DFT results

Within DFT (PBEsol), Zn<sub>2</sub>STe (No. 156) is found to have a lattice constant a of 4.036 Å and a lattice constant c of 6.644 Å. Within r2SCAN meta-GGA, Ga on the Au site (Ga<sub>Au</sub>) in aurostibite (AuSb<sub>2</sub>) (1 out of 8) is found to have a lattice constant a of 6.739 Å, a mean distance from the doped site to its 6 nearest neighbours of 2.829 Å and a change in volume per atom of 0.409 %. When SbPO5 (C2/c) is measured, a = 6.791, b = 8.033, c = 7.046 Å (diffraction structure determination, on the paper's own axes). Within DFT (PBE), SbPO<sub>5</sub> (No. 15) is found to have a lattice constant a of 6.887 Å, a lattice constant b of 8.207 Å, a lattice constant c of 7.124 Å, a density of 4.276 g/cm³, a mean distance to the nearest neighbour of 1.665 Å and a β of the conventional cell of 116.1 °. SrAu2Se4 (I41/a) was studied in DFT-LDA, where its lattice constant a equals 7.385 Å and its lattice constant c equals 12.52 Å. Within DFT (PBEsol), Sn on the Ti site (Sn<sub>Ti</sub>) (next to 3 S and 3 Se) in Ti<sub>3</sub>SeS<sub>2</sub> (No. 8) (1 out of 18) is found to have a lattice constant a of 8.713 Å, a lattice constant b of 3.294 Å, a lattice constant c of 6.581 Å, a mean distance from the doped site to its 6 nearest neighbours of 2.658 Å and a change in volume per atom of 2.723 %. Within r2SCAN meta-GGA, As on the Se site (As<sub>Se</sub>) in cubic PdSe<sub>2</sub> (1 out of 16) is found to have a lattice constant a of 6.226 Å, a mean distance from the doped site to its 4 nearest neighbours of 2.512 Å and a change in volume per atom of -0.584 %. In experiments on PdPb2 (I4/mcm), a = 6.849, c = 5.833 Å (CuAl2 type, X-ray diffraction). PdPb2 (I4/mcm) was studied in DFT (PBE), where its lattice constant a equals 7.010 Å and its lattice constant c equals 5.939 Å. I on the Se site (I<sub>Se</sub>) (site 3 of 3) in Pt<sub>2</sub>SSe<sub>3</sub> (No. 156) (dopant: I, 8.33%) was studied in PBE+D3(BJ), where its lattice constant a equals 3.745 Å, its lattice constant c equals 9.658 Å, its mean distance from the doped site to its 3 nearest neighbours equals 2.700 Å and its change in volume per atom equals 2.674 %. Sn<sub>2</sub>GeSi (No. 160) was studied in DFT (PBE), where its lattice constant a equals 4.343 Å, its lattice constant c equals 21.26 Å, its density equals 4.851 g/cm³, its mean distance to the nearest neighbour equals 2.544 Å and its shortest distance between two atoms other than H equals 2.427 Å. Al on the Ga site (Al<sub>Ga</sub>) (site 5 of 6) in Ga<sub>3</sub>As<sub>2</sub>Bi (No. 1) (1 out of 12) was studied in DFT (PBE), where its lattice constant a equals 4.224 Å, its lattice constant b equals 7.361 Å, its lattice constant c equals 11.18 Å, its mean distance from the doped site to its 4 nearest neighbours equals 2.621 Å and its change in volume per atom equals -0.097 %. Hf3Nb3C5 (Cm) was studied in DFT (PBE), where its lattice constant a equals 5.603 Å, its lattice constant b equals 9.654 Å, its lattice constant c equals 5.596 Å and its β of the conventional cell equals 109.6 °. Zn on the Cu site (Zn<sub>Cu</sub>) in Cu<sub>2</sub>Na (No. 227) (1 out of 16) was studied in r2SCAN meta-GGA, where its lattice constant a equals 7.172 Å, its mean distance from the doped site to its 6 nearest neighbours equals 2.547 Å and its change in volume per atom equals 0.880 %. Experiment gives NbSe2Br2 (P-1) a = 6.66, b = 6.72 Å (on the paper's own axes). Within PBE+D3(BJ), NbSe2Br2 (P-1) is found to have a lattice constant a of 6.617 Å, a lattice constant b of 6.704 Å, a lattice constant c of 7.303 Å, a density of 5.383 g/cm³, a mean distance to the nearest neighbour of 2.543 Å and a mean spacing of the layers of 6.565 Å. Within r²SCAN+D3(BJ), MoWS<sub>2</sub>Se<sub>2</sub> (No. 6) is found to have a lattice constant a of 5.595 Å, a lattice constant b of 3.233 Å, a lattice constant c of 12.79 Å, a density of 7.206 g/cm³, a mean distance to the nearest neighbour of 2.443 Å and a β of the conventional cell of 90.86 °. Ge on the P site (Ge<sub>P</sub>) (8-fold site) in AlLiK<sub>8</sub>P<sub>4</sub> (No. 12) (dopant: Ge, 25%) was studied in DFT (PBE), where its lattice constant a equals 18.58 Å, its lattice constant b equals 5.731 Å, its lattice constant c equals 10.04 Å, its mean distance from the doped site to its nearest neighbour equals 2.551 Å and its change in volume per atom equals 4.482 %. Within DFT (PBE), B substituting for Si (site 1 of 2) in HfSnSi2O8 (I-4m2) (25% B) is found to have a lattice constant a of 6.624 Å, a lattice constant c of 5.935 Å, a mean distance from the doped site to its 4 nearest neighbours of 1.496 Å and a change in volume per atom of -1.861 %. N on the O site (N<sub>O</sub>) (next to 3 In and 1 Mg) in MgGaInO<sub>4</sub> (No. 160) (dopant: N, 6.25%) was studied in DFT (PBEsol), where its lattice constant a equals 3.342 Å, its lattice constant c equals 25.47 Å, its mean distance from the doped site to its 4 nearest neighbours equals 2.161 Å and its change in volume per atom equals 0.811 %. I substituting for Te (site 2 of 3) in VMoSTe3 (P3m1) (1 in 12) was studied in rVV10, where its lattice constant a equals 3.513 Å, its lattice constant c equals 13.62 Å, its mean distance from the doped site to its 3 nearest neighbours equals 2.740 Å and its change in volume per atom equals -0.025 %. Ni on the Fe site (Ni<sub>Fe</sub>) in calcite-type FeBO<sub>3</sub> (1 out of 8) was studied in DFT (PBE), where its lattice constant a equals 4.649 Å, its lattice constant c equals 14.60 Å, its mean distance from the doped site to its 6 nearest neighbours equals 2.057 Å and its change in volume per atom equals -0.751 %. When FeCo (phase not stated) is measured, the density is 8.3 g/cm³ (Permendur, nominal 50% Co). Within DFT (PBE), FeCo (No. 11) is found to have a lattice constant a of 2.473 Å, a lattice constant b of 4.012 Å, a lattice constant c of 4.702 Å, a density of 8.312 g/cm³, a mean distance to the nearest neighbour of 2.431 Å and a β of the conventional cell of 100.5 °. In experiments on AlYO3 (perovskite, Pnma), the density is 5.37 g/cm³ (single crystal). Within DFT (PBEsol), AlYO<sub>3</sub> (No. 167) is found to have a lattice constant a of 5.257 Å, a lattice constant c of 12.60 Å, a density of 5.417 g/cm³, a mean distance to the nearest neighbour of 1.956 Å and a shortest distance between two atoms of 1.888 Å. Within PBE+D3(BJ), MoWSe<sub>3</sub>Te (No. 26) is found to have a lattice constant a of 3.337 Å, a lattice constant b of 5.762 Å, a lattice constant c of 13.10 Å, a density of 8.497 g/cm³, a mean distance to the nearest neighbour of 2.561 Å and a mean spacing of the layers of 6.548 Å. Within DFT (PBE), Cl on the O site (Cl<sub>O</sub>) (next to 1 V) in MoV<sub>2</sub>TiO<sub>10</sub> (No. 99) (dopant: Cl, 5%) is found to have a lattice constant a of 6.710 Å, a lattice constant c of 4.487 Å, a mean distance from the doped site to its nearest neighbour of 2.262 Å and a change in volume per atom of 2.341 %. Within DFT (PBEsol), GeSiO<sub>4</sub> (No. 31) is found to have a lattice constant a of 2.782 Å, a lattice constant b of 8.656 Å, a lattice constant c of 4.304 Å, a density of 5.277 g/cm³, a mean distance to the nearest neighbour of 1.814 Å and a shortest distance between two atoms of 1.791 Å.